Simulation summary

Compound	Symmetry	System	Method	Result	measured
AlBaSiH	P3m1	-2.4% uniaxial strain parallel to [0001]	DFT-PBEsol	shear modulus (Hill average) 43.12 GPa; Young's modulus (Hill average) 102.8 GPa; elastic constant C11 140.1 GPa; elastic constant C12 32.93 GPa; elastic constant C13 31.06 GPa	-
MgK2I4	I4/mmm	-	DFT-PBE	shear modulus (Hill average) 5.31 GPa; Young's modulus (Hill average) 13.99 GPa; elastic constant C11 22.91 GPa; elastic constant C12 5.45 GPa; elastic constant C13 8.74 GPa	-
chalcopyrite copper indium ditelluride	-	-	DFT-PBEsol	shear modulus (Hill average) 20.72 GPa; Young's modulus (Hill average) 54.75 GPa; elastic constant C11 68.12 GPa; elastic constant C12 42.52 GPa; elastic constant C13 42.26 GPa; elastic constant C33 68.21 GPa	Young's modulus = 64 GPa (chalcopyrite, ultrasound)
rock-salt magnesium monoxide	-	-	DFT-PBEsol	shear modulus (Hill average) 127.7 GPa; Young's modulus (Hill average) 303.0 GPa; elastic constant C11 300.5 GPa; elastic constant C12 91.72 GPa; elastic constant C44 146.0 GPa; highest zone-centre vibration of the computed cell 540.6 cm⁻¹	shear modulus = 130.2 GPa (experimental value quoted from Sinogeikin and Bass), Young's modulus = 294 GPa, C11 = 286 GPa (periclase, single crystal, 298 K), C12 = 93 GPa (periclase, single crystal, 298 K, adiabatic), C44 = 156.13 GPa (single crystal, 298 K)
delafossite CuAlO2	R-3m	at 2 GPa	DFT-PBEsol	shear modulus (Hill average) 83.13 GPa; Young's modulus (Hill average) 217.7 GPa; elastic constant C11 313.6 GPa; elastic constant C12 81.68 GPa; elastic constant C13 99.88 GPa	-
B2 AlIr	Pm-3m	-	DFT (LDA)	shear modulus (Hill average) 102.2 GPa; Young's modulus (Hill average) 271.2 GPa; elastic constant C11 344.9 GPa; elastic constant C12 218.2 GPa; elastic constant C44 140.9 GPa; Poisson's ratio (Hill average) 0.327	-
Al2CuRh	Fm-3m	-	PET-OMat-S (machine-learned potential)	shear modulus (Hill average) 51.01 GPa; Young's modulus (Hill average) 137.6 GPa; elastic constant C11 178.8 GPa; elastic constant C12 138.0 GPa; elastic constant C44 92.58 GPa; Poisson's ratio (Hill average) 0.349	-
Zn2STe	R3m	+2.25% biaxial strain in the (0001) plane	DFT-PBEsol	shear modulus (Hill average) 26.66 GPa; Young's modulus (Hill average) 68.40 GPa; elastic constant C11 90.57 GPa; elastic constant C12 31.63 GPa; elastic constant C13 31.12 GPa	-